When Li$_{2}$NbTaO$_{6}$ (R3) is calculated with DFT-LDA, the formation energy is -3.02 eV/atom. We ran r2SCAN meta-GGA on Sr$_{2}$CoSe$_{3}$O$_{9}$ (P-1) and found that its magnetic moment is 0.00 μB/atom. We ran DFT (PBE) on Ni$_{3}$Cu (R-3m) and found that its magnetic moment is 0.41 μB/atom. We ran r2SCAN meta-GGA on enargite-type Cu$_{3}$PS$_{4}$ (+6.75% shear strain between [100] and [001]) and found that its lowest optical phonon at the zone centre (negative if imaginary) is 67.20 cm⁻¹, its mean electronic relative permittivity is 8.727 and its long-wavelength refractive index (mean over directions) is 2.954. When a free-standing 2D crystal of Sb$_{2}$S$_{3}$ is calculated with DFT (PBEsol), the electron affinity is 5.17 eV. When LaLuO$_{3}$ (P3m1) (-1.6% biaxial strain in the (0001) plane) is calculated with DFT (PBEsol), the theoretical smallest direct gap is 4.290 eV. In the lab, LaLuO3 (Pnma) shows an optical gap of 5.6 eV (at an unstated temperature, on a single crystal). We ran r2SCAN meta-GGA on AlCu (Pm-3m) (at 2 GPa) and found that its volume is 12.7 Å³/atom. Experiment gives AlCu (C2/m) at ambient pressure a volume of 14.03 Å³/atom (diffraction). When Pb$_{2}$SnS$_{2}$Se (I4mm) is calculated with MACE-MPA-0 (machine-learned potential), the lowest optical phonon at the zone centre (negative if imaginary) is -94.59 cm⁻¹. We ran DFT (PBEsol) on LiCuBi2S6 (R3) (+2.4% biaxial strain in the (0001) plane) and found that its strain normal to the (0001) plane is -2.895 %. We ran MACE-MPA-0 (machine-learned potential) on Zr2CO (R-3m) and found that its bulk modulus is 224 GPa. We ran r2SCAN meta-GGA on LiCoAl$_{2}$ (Fm-3m) and found that its elastic constant C44 is 115.2 GPa, its Poisson's ratio (Hill average) is 0.230, its longitudinal speed of sound in a polycrystal is 7.417 km/s, its transverse speed of sound in a polycrystal is 4.391 km/s and its elastic Debye temperature is 627.8 K. When ordered AlP$_{0.5}$Sb$_{0.5}$ (R3m) is calculated with revPBE (remark: doubtful: the differences between the cells may be largely numerical noise or rounding), the electron effective mass is 0.15 m_e. We ran DFT (PBEsol) on BiOF (R-3m) (-1.2% biaxial strain in the (0001) plane) and found that its static dielectric constant is 29.9. We ran DFT (PBEsol) on MoSi$_{4}$C$_{5}$ (P3m1) (-1.5% uniaxial strain along [0001]) and found that its mean transverse strain is 0.240 %. We ran DFT (PBE) on K2Sn2AsSb (P3m1) (+1% uniaxial strain along [1-100]) and found that its lattice constant a is 4.361 Å, its lattice constant c is 13.01 Å, its density is 3.995 g/cm³, its mean distance to the nearest neighbour is 3.061 Å, its shortest distance from Sn to its first shell of neighbours is 2.812 Å and its longest distance from Sn to its first shell of neighbours is 2.915 Å. We ran DFT (PBEsol) on LiCuS$_{2}$ (Pnnm) (-3% biaxial strain in the (010) plane) and found that its lattice constant a is 5.668 Å, its lattice constant b is 6.719 Å, its lattice constant c is 3.258 Å, its density is 3.603 g/cm³, its mean distance to the nearest neighbour is 2.302 Å and its shortest distance from S to its first shell of neighbours is 2.208 Å. We ran r2SCAN meta-GGA on B2 RuTi (Pm-3m) and found that its elastic constant C44 is 91.87 GPa, its Poisson's ratio (Hill average) is 0.283, its longitudinal speed of sound in a polycrystal is 6.697 km/s, its transverse speed of sound in a polycrystal is 3.687 km/s and its elastic Debye temperature is 502.6 K. We ran DFT-LDA on 6H-ZnS (P6$_{3}$mc) (started as P63mc (form 1)) (remark: doubtful: it includes the strain energy of another functional's geometry) and found that its energy relative to the wurtzite structure is -2.52 meV/atom. We ran MACE-MPA-0 (machine-learned potential) on ScGa$_{2}$BN$_{4}$ (P3m1) and found that its volume is 10.9 Å³/atom. When TaNbC2 (R-3m) is calculated with DFT (PBEsol), the elastic constant C13 is 213.6 GPa, the elastic constant C33 is 565.3 GPa, the elastic constant C44 is 265.3 GPa, the Poisson's ratio (Hill average) is 0.228, the longitudinal speed of sound in a polycrystal is 7.460 km/s and the transverse speed of sound in a polycrystal is 4.431 km/s. When EuTiO3 (Pm-3m) is calculated with WC (remark: doubtful), the density of states within about 0.2 eV of the Fermi level is 0.224 states/eV per atom and the spin polarisation near the Fermi level is 65.01 %. We ran Tersoff (force field) on 4H-Ge (+0.75% biaxial strain in the (0001) plane) and found that its energy relative to the unstrained cell is 1.455 meV/atom and its mean in-plane stress, positive in tension is 1.352 GPa. When β-BiI is calculated with PET-OMAD-S (machine-learned potential) (remark: doubtful: it includes the strain energy of another functional's geometry), the formation energy is -0.39 eV/atom. When it is measured, the formation enthalpy is -13.33 kcal/mol (298 K). We ran DFT (PBEsol) on ordered Ge$_{0.75}$Si$_{0.25}$ (P3m1) (+2.4% uniaxial strain along [11-20]) and found that its mean transverse strain is -0.500 %.